Calculated properties

When SiC (R3m) is measured, the volume is 10.33 Å³/atom (diffraction).
Task: estimate the PET-OMAD-S (machine-learned potential) result for hexagonal silicon carbide in P-6m2, #187.
Answer: volume per atom 10.6 Å^3/atom

Task: estimate the DFT-PBE result for a nanosheet of PtZrSe4.
Answer: mean NN distance 2.591 Å, geometric thickness (center to center of the outermost atoms) 3.214 Å, lattice parameter a 3.772 Å, lattice parameter b 6.195 Å and Zr-site bond length averaged over the 6 nearest neighbours 2.701 Å

Q: What does DFT-PBEsol give for hexagonal Cu3Co in P63/mmc, #194?
A: The density of electronic states g(E) within roughly 0.2 eV on either side of the Fermi level is 1.129 states/eV per atom, the spin polarisation near the Fermi level is -70.93 % and the maximum spin magnetic moment on a single atom is 1.309 μB.

Task: estimate the PBE+U result for cubic Ga2Ni6Gd3 in Im-3m, #229.
Answer: maximum spin magnetic moment on a single atom 6.960 μB

Task: estimate the DFT-PBEsol result for trigonal Mo3NbC2N2 in P3m1, #156 (under uniaxial strain of +0.8% in the [11-20] direction).
Answer: volume per atom 10.3 Å^3/atom

Task: estimate the DFT-PBE result for SnGe in I-4m2 (+3.6% uniaxial strain along [110]) (remark: doubtful).
Answer: strain energy 8.921 meV atom⁻¹

Measurements on unstrained LiH (Fm-3m) find a static permittivity of 12.9 (298 K, 7Li isotope).
Task: estimate the DFT-PBEsol result for B1 lithium hydride (biaxial ε_∥ = -2%, (111) plane).
Answer: static relative permittivity 13.3

Task: estimate the PBE+D3(BJ) result for trigonal V2SSe2 in P-3m1, #164.
Answer: lattice parameter a 3.685 Å, lattice constant c 9.641 Å, crystallographic density D_x 4.276 g/cm3, mean NN distance 2.271 Å, shortest S nearest-neighbour distance 2.164 Å and longest S–X distance (X = first-shell neighbor) 2.164 Å

Task: estimate the DFT-PBE result for Ho5NiAg3 in P63/mcm.
Answer: lattice parameter a 8.850 Å and lattice constant c 6.448 Å

Q: What does DFT-PBE give for orthorhombic Cr2PI in Pmn21, #31?
A: The lattice parameter a is 3.774 Å, the lattice parameter b is 6.686 Å, the lattice constant c is 6.316 Å, the crystallographic density D_x is 5.458 g/cm3 and the mean NN distance is 2.559 Å.

Q: What does vdW-DF give for rhombohedral CdMgSSe in R3m, #160 (under uniaxial strain of +2.4% in the [0001] direction)?
A: The theoretical direct band gap is 1.589 eV.

When unstrained CaF2 (fluorite, Fm-3m) is measured, the highest zone-centre phonon is 320 cm⁻¹ (Raman spectroscopy).
Q: What does WC give for fluorite calcium fluoride (biaxial ε_∥ = +2%, (001) plane) (remark: without LO-TO splitting)?
A: The maximum zone-center phonon frequency (no LO-TO splitting) is 319 cm⁻¹.

Task: estimate the DFT-PBEsol result for tetragonal Zr2HfGeO8 in P-42m, #111 (at a pressure of 7.5 GPa).
Answer: volume per atom 10.3 Å^3/atom

Q: What does DFT (LDA) give for rhombohedral TaBiC2 in R3m, #160?
A: The volume per atom is 18.3 Å^3/atom.

Task: estimate the DFT-PBEsol result for tetragonal Na4SSe in P4/mmm, #123 (biaxial ε_∥ = -1%, (001) plane).
Answer: lattice parameter a 4.638 Å, lattice constant c 6.680 Å, crystallographic density D_x 2.346 g/cm3, mean NN distance 2.839 Å, shortest Na nearest-neighbour distance 2.829 Å and longest Na–X distance (X = first-shell neighbor) 3.439 Å

Q: What does AM05 give for monoclinic Zn3Mg2O5 in Cm, #8 (-1.5% equibiaxial strain in (001), other strain components zero) (remark: doubtful)?
A: The hole effective mass (harmonic mean over directions) is 0.745 m₀.

Q: What does MACE-MPA-0 (machine-learned potential) give for monoclinic AlGaIn2O6 in Cm, #8?
A: The bulk modulus B_0 is 132 GPa.

In experiments on unstrained LiCl (phase not stated), the band gap is 9.4 eV (minimum gap).
Task: estimate the HSE06@PBE result for LiCl in P63mc (+3% shear strain between [0001] and [11-20]).
Answer: theoretical bandgap 7.28 eV

Task: estimate the PET-OMAD-S (machine-learned potential) result for rhombohedral V2CSi in R-3m, #166.
Answer: volume per atom 11.2 Å^3/atom

Q: What does PET-OMat-S (machine-learned potential) give for monoclinic CuPtMnCo2Al5 in Pm, #6?
A: The formation enthalpy is -0.52 eV per atom.

Task: estimate the DFT-PBEsol result for ReMoO6 in P4mm (remark: without LO-TO splitting).
Answer: maximum zone-center phonon frequency (no LO-TO splitting) 947 cm⁻¹

Task: estimate the PBE+D3(BJ) result for hexagonal WPCl in P-6m2, #187.
Answer: density of electronic states g(E) within roughly 0.2 eV on either side of the Fermi level 0.650 states/eV per atom

Q: What does PBE+D4 give for orthorhombic Al3GaInP5 in Imm2, #44 (biaxial ε_∥ = -1.2%, (010) plane)?
A: The hole effective mass (harmonic mean over directions) is 0.304 m₀, the strain energy is 3.006 meV atom⁻¹ and the average in-plane normal stress (+ tensile, − compressive) is -2.002 GPa.

Q: What does DFT-PBE give for GeZrO3 in Pm-3m?
A: The volume per atom is 14.0 Å^3/atom.

Q: What does GFN1-xTB (tight binding) give for hexagonal V4HfC3 in P63/mmc, #194 (under uniaxial strain of -2% in the [0001] direction) (remark: doubtful: it relaxed to a cell whose proportions differ from the given one's by over 8%)?
A: The volume per atom is 10.7 Å^3/atom.

In the lab, SnCsBrI2 (alloy, Pm-3m) shows a band gap of 1.37 eV (film, optical absorption onset).
Task: estimate the DFT-r2SCAN result for SnCsBrI2 perovskite in P4/mmm, #123 (biaxial ε_∥ = -0.75%, (001) plane).
Answer: theoretical direct band gap 0.437 eV

Q: What does PET-OMat-S (machine-learned potential) give for monoclinic Si2CGe in Pm, #6 (under uniaxial strain of +1.6% in the [001] direction)?
A: The strain energy is 1.920 meV atom⁻¹ and the σ_uniaxial (tensile > 0) is 2.548 GPa.

Task: estimate the MACE-MPA-0 (machine-learned potential) result for rhombohedral FeV3Si4 in R3, #146.
Answer: volume per atom 12.6 Å^3/atom

Q: What does PET-MAD-S 1.6+D3(BJ) (machine-learned potential) give for tetragonal PbCaF4 in P4/nmm, #129?
A: The formation enthalpy is -3.25 eV per atom.

Task: estimate the DFT-r2SCAN result for monoclinic Sn3In2Ag2Au3 in Pm, #6 (at a pressure of 6 GPa).
Answer: volume per atom 21.1 Å^3/atom

Task: estimate the DFT (LDA) result for GaAlPSb in P3m1 (remark: doubtful: the gap is so narrow that the bands may be inverted).
Answer: average electron effective mass 0.19 m₀

Task: estimate the PBE+D3(BJ) result for Janus SnSSe in P3m1.
Answer: crystallographic density D_x 5.293 g/cm3, mean NN distance 2.643 Å, lattice parameter a 3.753 Å, lattice constant c 5.908 Å and Sn-site bond length averaged over the 6 nearest neighbours 2.657 Å